## vacancy-ordered double perovskite cesium hexachlorotungstate(IV)
DFT-PBEsol results
lattice parameter along the a axis: 10.13 Å
expt.: a = 10.326 Å (synchrotron powder X-ray diffraction)

## SrPd5 (P6/mmm), La substituting for Sr, 25% La
DFT (r2SCAN) results
lattice parameter along the a axis: 5.401 Å
c lattice constant: 4.417 Å
mean distance between the dopant and its 18 nearest neighbours: 3.344 Å
per-atom volume change ΔV/V_0: -0.211 %

## zirconium disilicide (#15), Y_Zr, 1 in 10
DFT (r2SCAN) results
lattice parameter along the a axis: 3.704 Å
b-axis length: 15.04 Å
c lattice constant: 3.670 Å
mean distance between the dopant and its 10 nearest neighbours: 2.876 Å
per-atom volume change ΔV/V_0: 1.645 %

## ordered SnS1.25Se0.75, ultrathin sheet
DFT-PBE results
lattice parameter along the a axis: 3.760 Å
b-axis length: 13.00 Å
mean NN distance: 2.629 Å
separation of the outermost nuclei along the surface normal: 3.314 Å
average nearest-neighbor distance around Se (CN = 3): 2.718 Å

## α-gold monoselenide
r²SCAN+D3(BJ) results
lattice parameter along the a axis: 12.21 Å
b-axis length: 3.727 Å
c lattice constant: 8.455 Å

## LaAl2Pb2 (#164)
DFT-PBE results
lattice parameter along the a axis: 4.965 Å
c lattice constant: 6.795 Å
crystallographic density D_x: 6.952 g/cm^3
mean NN distance: 2.983 Å
smallest interatomic separation: 2.886 Å

## YSc2InN4 (P4mm), under -0.75% of biaxial strain in the (001) plane
DFT-PBEsol results
lattice parameter along the a axis: 3.240 Å
c lattice constant: 9.362 Å

## Hf4CoIr3Sb4 (P-43m), Sn substituting for Sb, 1 in 8
DFT (r2SCAN) results
lattice parameter along the a axis: 6.238 Å
mean distance between the dopant and its 10 nearest neighbours: 2.954 Å
per-atom volume change ΔV/V_0: 0.268 %

## Ge2SiN4 (R3m), Cr substituting for Ge (4-fold site), 1 in 8
DFT-PBEsol results
lattice parameter along the a axis: 5.713 Å
c lattice constant: 13.96 Å
mean distance between the dopant and its 4 nearest neighbours: 1.858 Å
per-atom volume change ΔV/V_0: 0.108 %

## Ga3PAsSb (#156)
DFT (LDA) results
lattice parameter along the a axis: 4.022 Å
c lattice constant: 9.886 Å

## Zn3PbSn2P6 (P-4m2)
DFT-PBE results
lattice parameter along the a axis: 4.077 Å
c lattice constant: 17.08 Å

## RbBiF6 (R-3), under +2% of biaxial strain in the (0001) plane
DFT-PBE results
lattice parameter along the a axis: 8.174 Å
c lattice constant: 8.121 Å
expt.: unstrained RbBiF6 (R-3): a = 7.712 Å (powder X-ray diffraction)

## IrPtNi2Si4 (#6), Ge_Si (next to 2 Ir, 3 Ni and 1 Pt), 12.5% Ge
DFT-PBEsol results
lattice parameter along the a axis: 5.258 Å
b-axis length: 3.458 Å
c lattice constant: 5.914 Å
mean distance between the dopant and its 6 nearest neighbours: 2.454 Å
per-atom volume change ΔV/V_0: 1.200 %

## C49 titanium disilicide (#63), Sb_Si (12-fold site), 12.5% Sb
DFT (r2SCAN) results
lattice parameter along the a axis: 3.588 Å
b-axis length: 14.07 Å
c lattice constant: 3.625 Å
mean distance between the dopant and its 12 nearest neighbours: 2.907 Å
per-atom volume change ΔV/V_0: 7.469 %

## GeSi5 (C2/m)
DFT-PBEsol results
lattice parameter along the a axis: 14.36 Å
b-axis length: 3.852 Å
c lattice constant: 9.216 Å

## lanthanum tritelluride (#63)
PBE+D3(BJ) results
lattice parameter along the a axis: 4.382 Å
b-axis length: 26.01 Å
c lattice constant: 4.371 Å
crystallographic density D_x: 6.957 g/cm^3
mean NN distance: 3.162 Å
average spacing between neighboring layers: 13.01 Å
expt.: a = 4.404, c = 4.421 Å (single crystal, synchrotron X-ray diffraction, on the paper's own axes), density = 6.88 g/cm³ (orthorhombic (pseudotetragonal))

## ordered MoSe0.5Te1.5 (#156), As_Se, 1 in 4
rev-vdW-DF2 results
lattice parameter along the a axis: 3.488 Å
c lattice constant: 13.57 Å
mean distance between the dopant and its 3 nearest neighbours: 2.550 Å
per-atom volume change ΔV/V_0: -0.926 %

## Ga2TeSe (P-3m1)
PBE+D3(BJ) results
lattice parameter along the a axis: 3.929 Å
c lattice constant: 16.23 Å
crystallographic density D_x: 5.297 g/cm^3
mean NN distance: 2.511 Å
average spacing between neighboring layers: 8.114 Å

## RhCoAl2 (#123), Ni_Rh, 1 in 8
DFT-PBE results
lattice parameter along the a axis: 4.134 Å
c lattice constant: 2.943 Å
mean distance between the dopant and its 8 nearest neighbours: 2.507 Å
per-atom volume change ΔV/V_0: -0.644 %

## In4Ga2P3As3 (#8)
DFT (r2SCAN) results
lattice parameter along the a axis: 18.05 Å
b-axis length: 4.135 Å
c lattice constant: 8.297 Å

## zeta-diniobium pentoxide, N_O (next to 3 Nb), 1 in 20
DFT-PBEsol results
lattice parameter along the a axis: 12.83 Å
b-axis length: 4.894 Å
c lattice constant: 5.571 Å
mean distance between the dopant and its 3 nearest neighbours: 2.113 Å
per-atom volume change ΔV/V_0: 0.936 %

## TaWSe4 (P-3m1), As substituting for Se (site 4 of 4), 1 in 24
r²SCAN+D3(BJ) results
lattice parameter along the a axis: 3.376 Å
c lattice constant: 25.93 Å
mean distance between the dopant and its 3 nearest neighbours: 2.553 Å
per-atom volume change ΔV/V_0: -0.063 %

## CoAl3 (Pm-3m), Ga substituting for Al, 1 in 24
DFT-PBEsol results
lattice parameter along the a axis: 3.762 Å
mean distance between the dopant and its 12 nearest neighbours: 2.664 Å
per-atom volume change ΔV/V_0: -0.048 %

## ordered Hf0.875Zr0.125C (#12), N_C (site 3 of 5), 6.25% N
DFT-PBE results
lattice parameter along the a axis: 10.40 Å
b-axis length: 4.648 Å
c lattice constant: 9.298 Å
mean distance between the dopant and its 6 nearest neighbours: 2.332 Å
per-atom volume change ΔV/V_0: -0.391 %